DFT results

ScGaAlN3 (Cc) / DFT-PBEsol / cell volume per atom: 11.9 Å³ per atom
orthorhombic SnSi₁₁ (C222), +1.6% biaxial strain in the (001) plane, other dimensions held / SevenNet-0 (machine-learned potential) / strain energy: 4.831 meV per atom / half-trace of the in-plane stress tensor (compression negative): 2.826 GPa
rhombohedral WTa₂HfC₄ (R3m) / LAK / DOS near EF (about ±0.4 eV): 0.279 states/eV per atom
tetragonal NiCoFe₂ (P4/mmm), +1% uniaxial strain along [001] / DFT-PBEsol / cell volume per atom: 11.0 Å³ per atom
rhombohedral TiSc₂BaO₆ (R32) / PBE+U / calculated band-gap energy: 2.18 eV
monoclinic ordered Hf₀.₈₇₅Zr₀.₁₂₅C (C2/m) / DFT-PBE / DOS near EF (about ±0.4 eV): 0.143 states/eV per atom
fluorite hafnia / DFT-HSE06 / calculated direct gap Eg,dir: 5.330 eV; vs expt.: HfO2 (phase not stated): smallest direct gap 5.9 eV
alpha-cristobalite SiO2 (P41212) / PBE0@PBE / calculated band-gap energy: 8.17 eV; vs expt.: SiO2 (phase not stated): band gap 9.0 eV (300 K)
orthorhombic NbTaAl₂O₈ (Imm2) / PET-OMat-S (machine-learned potential) / G_VRH: 87.05 GPa / Young's modulus (Voigt–Reuss–Hill average): 228.8 GPa / ν_VRH: 0.315 / vL (polycrystal): 7.371 km/s / polycrystalline transverse sound velocity: 3.834 km/s / Debye temperature (elastic): 580.6 K
tetragonal Sn₂LaKO₆ (P4/mmm), +2.4% biaxial strain in the (001) plane / DFT-r2SCAN / half-trace of the in-plane stress tensor (compression negative): 7.207 GPa
monoclinic SnMgO₂ (P2₁/m), +1% uniaxial strain along [010] / revPBE+D3(BJ) / cell volume per atom: 15.4 Å³ per atom
trigonal ordered W₀.₅Mo₀.₅Se₂ (P3̄m1), +0.5% biaxial strain in the (0001) plane / PBE+D3(BJ) / CBM effective mass: 0.54 m0
trigonal SnNb₂O₆ (P3̄m1), at 4 GPa / DFT-PBE / calculated direct gap Eg,dir: 1.189 eV
PbAlSiH (P3m1), on the lattice of BaAlSiH / HSEsol / calculated band-gap energy: 0.00 eV
Sb2STe2 (Cm) / r2SCAN+D3(BJ) / directionally averaged hole effective mass (harmonic mean): 0.209 m0
spinel Cr₄FeCuS₈ / MACE-MPA-0 (machine-learned potential) (remark: not the ground state) / formation enthalpy: -0.59 eV per atom
tetragonal ordered Hf₀.₅Zr₀.₅O₂ (P4̄m2), -0.8% uniaxial strain along [110] / DFT-r2SCAN (remark: doubtful) / directionally averaged hole effective mass (harmonic mean): 1.294 m0
thortveitite-type scandium disilicate / DFT-r2SCAN / directionally averaged hole effective mass (harmonic mean): 3.062 m0
monoclinic VAgOF₄ (P2₁/c) / DFT-r2SCAN / magnetic moment per atom: 0.00 μB/atom
cubic Li₅SbO (F4̄3m), on the lattice of Li5BiO / DFT-PBE / calculated direct gap Eg,dir: 0.695 eV
CIPSe, 2D form / rVV10 / electron affinity χ: 4.54 eV
hexagonal cesium magnesium chloride, -1.5% biaxial strain in the (0001) plane / DFT (LDA) / cell volume per atom: 24.3 Å³ per atom
hexagonal HgPb₅S₆ (P6̄m2) / DFT (LDA) / formation enthalpy: -0.40 eV per atom
wurtzite gallium phosphide (P6₃mc) / PET-OMat-S+D3(BJ) (machine-learned potential) (remark: without LO-TO splitting) / highest phonon wavenumber at q = 0 (without LO–TO splitting): 363 cm-1; vs expt.: GaP (zinc blende, F-43m): highest zone-centre phonon 367.3 cm⁻¹ (300 K, Raman scattering)
orthorhombic iron(II) selenate (Cmcm) / DFT-r2SCAN / magnetic moment per atom: 0.00 μB/atom
monoclinic ordered Hf₀.₂₅Ti₀.₇₅O₂ (C2/m), +1.2% shear strain between [001] and [010] / GLLB-SC / calculated direct gap Eg,dir: 3.972 eV
tetragonal Ag₂Sc (I4/mmm), +1.5% uniaxial strain along [110] / DFT-PBE / avg. transverse strain εT: -0.264 %
rhombohedral FeBi₂ScO₆ (R3), +1% biaxial strain in the (0001) plane / DFT-PBE / largest local spin magnetic moment μ_spin: 3.926 μB / strain energy: 1.989 meV per atom / half-trace of the in-plane stress tensor (compression negative): 2.525 GPa
chalcopyrite-type zinc tin antimonide, at 1 GPa / DFT-r2SCAN / cell volume per atom: 30.9 Å³ per atom
hexagonal ordered Pd₂Si₀.₅Ge₀.₅ (P6̄m2), at 3 GPa / DFT-PBEsol / DOS near EF (about ±0.2 eV): 0.469 states/eV per atom
Sr2OCl2 (Cmmm), on the lattice of Ba2OCl2 / HSE06@PBE / calculated band-gap energy: 4.56 eV
Cs2Se (P63/mmc) / rVV10 / cell volume per atom: 40.9 Å³ per atom